[HSE06] trigonal C1 Hf2 in P-3m1: volume = 17 Å³ per atom
[PBEsol] SrY2H8 in P4/mmm: volume = 14 Å³ per atom
[HSE06] Cs3AsO4 in Imm2: volume = 24 Å³ per atom [measured: Cs3AsO4 (Pnma): volume = 23.30 Å³/atom (diffraction)]
[r2SCAN] orthorhombic Cr4 Mo1 Nb2 Ta1 in Pmmm: volume = 14 Å³ per atom
[rev-vdW-DF2] orthorhombic Ge1 Mn1 O2 in Cmc21, under biaxial strain of +2% in the (010) plane: volume = 14 Å³ per atom
[SevenNet-l3i5 (machine-learned potential)] monoclinic ordered Hf0.25Zr0.75N in C2/m, -1.5% strain applied along the [100] axis: volume = 12 Å³ per atom
[OFR2] Co2NiGa3 in P4/mmm, -1% biaxial strain in the (001) plane: volume = 11 Å³ per atom
[r²SCAN+D3(BJ)] triclinic C8H6Br4 in P-1, at 8 GPa: volume = 11 Å³ per atom [measured: C8H6Br4 (P-1) at ambient pressure: volume = 14.70 Å³/atom (100 K, diffraction)]
[r²SCAN+rVV10] Cd3Be2Se4Te in R3m: volume = 25 Å³ per atom
[PET-OMat-S (machine-learned potential)] orthorhombic Cd1 Pb1 Sn1 Te3 in Imm2: volume = 32 Å³ per atom
[PET-OMat-S (machine-learned potential)] tetragonal Cd3 Pt1 in I4/mmm: volume = 19 Å³ per atom
[GFN1-xTB (tight binding)] triclinic Mo4 Se10 Ta1 in P1, at 4.5 GPa: volume = 18 Å³ per atom